Computed values

Formula	Space group	Case	expt.	Method	Remark	Result
Zr<sub>2</sub>Ti<sub>3</sub>N<sub>5</sub>	Immm	-	-	HSE	doubtful: it includes the strain energy of another functional's geometry	formation energy per atom -1.77 eV atom⁻¹
YTiSi<sub>2</sub>O<sub>7</sub>	C2	neutral O vacancy (VO) (site 2 of 4), 33-atom simulation cell	-	r2SCAN0	-	calculated energy of the lowest unoccupied state relative to the highest occupied state 4.238 eV; total spin magnetic moment of the cell 3 μ_B; highest spin moment of any atom 0.784 μ_B
BaLaPSe	R3m	-	-	HSE	-	calculated energy band gap 1.45 eV
MoPd12	Im-3	(001) surface, 3.7 Å film	-	TM	-	WF 4.78 eV
mu-Ta<sub>6</sub>Fe<sub>7</sub>(10-11) surface	-	4.1 Å thick film	-	r²SCAN	-	γ<sub>surf</sub> 3.02 J m-2
Ba2Mg6In	C2/m	(100) surface, 10.6 Å film	-	optB88-vdW	-	calculated energy band gap 0.00 eV
Y<sub>4</sub>Ag<sub>2</sub>InGa(11-20) surface	R-3m	5.1 Å thick film	-	r2SCAN+D3(BJ)-ATM	-	DOS within ~0.2 eV of E<sub>F</sub> 0.867 states/eV per atom
AcLa<sub>2</sub>O<sub>4</sub>I	P4/mmm	-	-	r²SCAN	-	volume per atom 21.7 Å3/atom
In3TeSeS	No. 156	-	-	LDA	-	calculated maximum bandgap in the neighbourhood of the Fermi energy 0.230 eV; calculated energy of the lowest unoccupied state relative to the highest occupied state 0.230 eV
Hf4SeS	P-6m2	N substituting for S, 1 in 4	-	r2SCAN+SOC	doubtful: it includes the strain energy of another functional's geometry	substitution energy 1.05 eV
CoPdP	P4/nmm	(100) surface, 3.6 Å film	-	PBEsol+DMFT	-	max. long-lived d moment (PM state) 0.245 μ_B; largest instantaneous d-shell magnetic moment 1.416 μ_B; quasiparticle mass enhancement factor m*/m<sub>b</sub> 1.468
2H-barium nickelate	-	-	volume = 13.20 Å³/atom (diffraction)	GGA-PBEsol	-	volume per atom 12.9 Å3/atom